DFT results

compound & symmetry & case & experimental value & method & remark & atomic volume [Å^3/atom] \\
\hline
Fe$_2$LaC$_2$ & I4/mmm, tetragonal & under biaxial strain of +3% in the (001) plane & - & DFT (r2SCAN) & - & 12.7 \\
Fe$_2$SrO$_6$ & P$\bar{3}$1m, trigonal & - & - & DFT (r2SCAN) & not the ground state & 12.3 \\
In$_2$CuAsSe$_2$ & I$\bar{4}$m2, tetragonal & under biaxial strain of +3% in the (001) plane & - & hybrid DFT (HSE06) & - & 26.6 \\
ordered In$_{0.8}$Ga$_{0.2}$As$_{0.2}$Sb$_{0.8}$ & Imm2, orthorhombic & - & - & DFT (LDA) & - & 31.3 \\
MgGeSb$_2$ & I$\bar{4}$2d, tetragonal & - & - & N12 & - & 30.9 \\
WSTe & R3m, rhombohedral & - & - & r2SCAN+D3(BJ) & - & 21.4 \\
CdSn$_2$Pb$_3$Te$_6$ & C2/m, monoclinic & - & - & DFT (r2SCAN) & - & 32.9 \\
ordered Hg$_{0.5}$Zn$_{0.5}$Te & R3m, rhombohedral & - & - & r2SCAN0 & - & 31.5 \\
GaAg$_2$SrSi & I4mm, tetragonal & - & - & r2SCAN+D3(BJ)-ATM & - & 20.7 \\
Ca3W2P6 & I4/mmm & - & - & PET-OMat-S (machine-learned potential) & - & 22.5 \\
SiGeO4 & P2221 & 2 + 2 superlattice & - & DFT (r2SCAN) & - & 15.3 \\
t-Se & - & under 4 GPa & Se (P3121) at ambient pressure: volume = 26.10 Å³/atom (diffraction) & PET-MAD-S 1.6+D3(BJ) (machine-learned potential) & - & 23.1 \\
Sr$_2$BaAs$_2$ & P$\bar{3}$m1, trigonal & - & - & WC & - & 35.3 \\
Sc4C3 & I-43d & - & - & DFT (r2SCAN) & - & 13.3 \\
Ga3AlAs3Sb & R3m & - & - & PET-OMat-S+D3(BJ) (machine-learned potential) & - & 24.3 \\
BaCaAuBi & F-43m & - & - & PET-OMAD-S (machine-learned potential) & - & 30.6 \\